Calculated properties

At the r2SCAN meta-GGA level, F6 Ni1 Rb1 [R-3m] shows a density ρ of 3.697 g/cm³, an average distance from each atom to its closest neighbor of 1.900 Å, a unit cell dimension a of 7.398 Å, a lattice parameter c of 7.340 Å and a Ni-site bond length averaged over the 6 nearest neighbours of 1.764 Å.
According to r2SCAN meta-GGA, Ga2 Ru3 Ta3 [R3m] has a DOS within ~0.2 eV of EF of 0.590 states/eV per atom.
According to MACE-MPA-0 (machine-learned potential), Cu2FeGeSe4 [Pmn21] (remark: not the ground state; without LO-TO splitting) has a maximum zone-center phonon frequency (no LO-TO splitting) of 223 cm^-1.
At the r2SCAN meta-GGA level, Al6 Mo1 Ti1 [C2/m] shows a Mo-site bond length averaged over the 12 nearest neighbours of 2.786 Å.
According to HSE06 hybrid DFT, ordered PbMgS0.5Se1.5 [P4mm] (+3% equibiaxial strain in (110)) has a calculated band gap Eg of 1.38 eV.
According to PET-OMat-S (machine-learned potential), Cd5 Mg2 O7 [Imm2] has an atomic volume of 15.5 Å^3/atom.
At the PET-MAD-S 1.6 (machine-learned potential) level, Mo2 Nb1 O8 V1 [P2/m] ((100) biaxial strain, ε∥ = +1%, ε⊥ = 0) shows a strain energy Es of 3.159 meV/atom and a mean in-plane stress (negative in compression) of 4.589 GPa.
At the optB86b-vdW level, As1 Se2 [R-3m] shows a DOS within ~0.2 eV of EF of 0.608 states/eV per atom.
According to PBEsol+DMFT, Ta3NbW2Cu2 [Pmm2] has a maximum dynamically screened moment of a d shell in the paramagnetic state of 0.127 μ_B, a maximum short-time (τ = 0) d-shell moment of 1.742 μ_B and a mass enhancement m*/m of 1.022.
According to rev-vdW-DF2, RbZrBr3 [P63/mmc] (remark: doubtful: it includes the strain energy of another functional's geometry) has a ΔEf of -1.62 eV per atom.
At the DFT-LDA level, a 2D sheet of ordered PbS0.5Se0.5 (biaxial in-plane strain ε = +1.6%) shows a calculated band gap Eg of 1.26 eV.
At the DFT-LDA level, cubic perovskite RbCdF3 shows an electron effective mass m* of 0.42 mₑ.
According to PET-OMat-S (machine-learned potential), Ca1 Co1 Ge2 Ni1 [I-4m2] has an atomic volume of 16.6 Å^3/atom.
At the MACE-MPA-0 (machine-learned potential) level, Hf2TiIrO8 [C2/m] shows an incompressibility of 216 GPa.
At the HSE06 hybrid DFT level, ordered Ga0.5In1.5NSb [Pm] (uniaxial strain ∥ [001]: +2.4%) (remark: doubtful: the average over energy may be far from the value at the Fermi level itself, and can even change the other way) shows a DOS within ~0.2 eV of EF of 0.247 states/eV per atom.
At the PET-OMat-S+D3(BJ) (machine-learned potential) level, alpha-TeVO4 [P21/c] (+1% equibiaxial strain in (100)) shows an atomic volume of 12.9 Å^3/atom. When unstrained TeVO4 (P21/c) is measured, the volume is 13.41 Å³/atom (diffraction).
At the AM05 level, Ge2Sn2STe3 [Pmmm] shows a ΔEf of -0.16 eV per atom.
According to DFT (PBEsol), ordered ZnSi0.25Ge0.75O3 [Cm] (+1% equibiaxial strain in (010)) has a calculated band gap Eg of 2.58 eV.
At the HSE06 hybrid DFT level, Cd2HgSeTe2 [Imm2] shows a ΔEf of -0.31 eV per atom.
At the mBJ level, skippenite (Bi2Se2Te) shows a calculated smallest direct gap of 1.230 eV. Measurements on Bi2Se2Te (alloy, R-3m) find a band gap of 0.25 eV (ARPES at 10-80 K).
According to AM05, Al2 Co1 Cu1 Ru2 Ti2 [P-4m2] (P-4m2 ordering, 100% unlike pairs) has a calculated band gap Eg of 0.00 eV.
According to DFT (PBEsol), Cd2HgS3 [Imm2] has an electron effective mass m* of 0.06 mₑ.
According to MACE-MPA-0 (machine-learned potential), Fe1 Ge1 Y1 [P4/nmm] (remark: doubtful: it relaxed to a cell whose proportions differ from the given one's by over 8%; without LO-TO splitting) has a maximum zone-center phonon frequency (no LO-TO splitting) of 198 cm^-1.
At the MS0 level, O3 W1 [Pm-3m] (sheared by +4.5% between the [110] and [001] axes) shows a strain energy Es of 6.363 meV/atom and a τ of 3.280 GPa.
According to MACE-MPA-0 (machine-learned potential), ordered AlP0.4As0.4Sb0.2 [C2] has a ΔEf of -0.46 eV per atom.
At the HSE06 hybrid DFT level, Cu1 La1 P1 [P63/mmc] (with the lattice vectors of LaPdP) shows a calculated band gap Eg of 0.00 eV.
At the BEEF-vdW level, Lu1 N4 Ti3 [P63/mmc] shows a calculated band gap Eg of 0.00 eV.
At the EAM (force field) level, Al9 Cu4 Ni2 [P-3m1] shows a frequency of the lowest Γ-point optical mode (negative values denote imaginary frequencies) of 36.11 cm^-1.
At the MACE-MPA-0 (machine-learned potential) level, C4 Cr2 Mo1 Ta1 [Pmm2] shows an atomic volume of 9.7 Å^3/atom.
According to r2SCAN meta-GGA, LiNbFeSn [F-43m] has a hole effective mass (harmonic mean over directions) of 0.862 mₑ.
According to TPSS, CsCl-type ZnZr has a DOS within ~0.2 eV of EF of 0.280 states/eV per atom and a mean Fermi velocity ⟨vF⟩ of 3.263 10⁵ m/s.
At the HSE06 hybrid DFT level, Ga5ScN6 [Pmm2] shows a calculated band gap Eg of 3.18 eV.